{"formula": "Ti2TaPd3Si2Ge", "sg": "Pm, #6", "xc": "DFT-PBEsol", "computed electronic band gap [eV]": 0.00}
{"formula": "CdZn4S4Se", "sg": "R3m, #160", "xc": "DFT-PBEsol", "computed electronic band gap [eV]": 0.73}
{"formula": "WS3", "sg": "P4/ncc", "xc": "r2SCAN+D3(BJ)", "computed electronic band gap [eV]": 1.07}
{"formula": "Li2MgPb", "sg": "P63/mmc, #194", "case": "(0001)-oriented surface, 4.3-Å-thick slab", "xc": "HSEsol", "computed electronic band gap [eV]": 0.73}
{"formula": "AgCu2Sn", "sg": "P21/m", "case": "(010) surface, 6.7 Å film", "xc": "revPBE", "computed electronic band gap [eV]": 0.00}
{"formula": "LaY", "sg": "R3m, #160", "case": "(11-20)-oriented surface, 5.5-Å-thick slab", "observed": "bulk LaY (phase not stated): band gap 0 eV (a metal, no gap)", "xc": "DFT (r2SCAN)", "computed electronic band gap [eV]": 0.00}
{"formula": "L10 NiPt", "case": "(110)-oriented surface, 17.1-Å-thick slab", "observed": "bulk Pt0.5Ni0.5 (alloy, disordered fcc, Fm-3m): band gap 0 eV (a metal, no gap)", "xc": "vdW-DF-cx", "computed electronic band gap [eV]": 0.00}
{"formula": "K2PtCl6-type Rb2TeCl6", "case": "(111)-oriented surface, 12.2-Å-thick slab", "observed": "bulk Rb2TeCl6 (Fm-3m): optical gap 2.38 eV (300 K, diffuse reflectance)", "xc": "HSE06@PBE", "computed electronic band gap [eV]": 3.43}
{"formula": "NaCl-type LuBi", "case": "(001)-oriented surface, 18.4-Å-thick slab", "observed": "bulk LuBi (Fm-3m): band gap 0 eV (metallic, no gap)", "xc": "vdW-DF-cx", "computed electronic band gap [eV]": 0.00}
{"formula": "AlGaP2O8", "sg": "C2", "xc": "DFT-PBE", "computed electronic band gap [eV]": 4.91}
{"formula": "Si2N2O", "sg": "Cmc21", "case": "(110) surface, 4.7 Å film", "xc": "PBE0@PBE", "computed electronic band gap [eV]": 5.60}
{"formula": "beta-Si3N4", "observed": "Si3N4 (amorphous): band gap 5.0 eV (approximate value)", "xc": "HSE06@PBE", "computed electronic band gap [eV]": 5.71}
{"formula": "In2GaAsSb2", "sg": "P3m1", "case": "(11-20) surface, 6.7 Å film", "xc": "DFT (LDA)", "computed electronic band gap [eV]": 0.36}
{"formula": "MoSeTe", "sg": "P-3m1, #164", "case": "two-dimensional structure, 2-layer stack", "xc": "HSE06@PBE", "computed electronic band gap [eV]": 1.49}
{"formula": "NiCu2", "sg": "Fm-3m, #225", "case": "(110)-oriented surface, 9.4-Å-thick slab", "xc": "DFT (LDA)", "computed electronic band gap [eV]": 0.00}
{"formula": "Hf2SnGeSi4O16", "sg": "P-4m2", "xc": "HSE06@PBE", "computed electronic band gap [eV]": 3.00}
{"formula": "W2MoS3Se3", "sg": "Cm, #8", "case": "two-dimensional structure, 2-layer stack", "xc": "HSE06@PBE", "computed electronic band gap [eV]": 1.72}
{"formula": "TiCu", "sg": "P4/mmm, #123", "case": "(110)-oriented surface, 3.7-Å-thick slab", "xc": "DFT-PBE", "computed electronic band gap [eV]": 0.00}
{"formula": "Hf2CN", "sg": "R-3m, #166", "case": "(10-10)-oriented surface, 5.5-Å-thick slab", "xc": "DFT-PBEsol", "computed electronic band gap [eV]": 0.00}
{"formula": "α-quartz SiO2", "case": "(10-10)-oriented surface, 10.0-Å-thick slab", "observed": "bulk SiO2 (α-quartz, P3121): band gap 8.9 eV", "xc": "DFT (r2SCAN)", "computed electronic band gap [eV]": 4.54}
{"formula": "NbTaS2Se2", "case": "two-dimensional structure", "xc": "DFT (r2SCAN)", "computed electronic band gap [eV]": 0.00}
{"formula": "SnSiO4", "case": "slab cut parallel to the (010) plane, t_film ≈ 10 Å, surface ∥ parent {110}_tet", "xc": "WC", "computed electronic band gap [eV]": 1.03}
{"formula": "ZrS", "sg": "P4/nmm", "case": "(001) surface, 16.1 Å film", "observed": "bulk ZrS (NaCl type, Fm-3m): band gap 0 eV (a metal, no gap)", "xc": "DFT-PBEsol", "computed electronic band gap [eV]": 0.00}
{"formula": "CuAu-ordered AlGaN2", "xc": "PBE0", "computed electronic band gap [eV]": 4.91}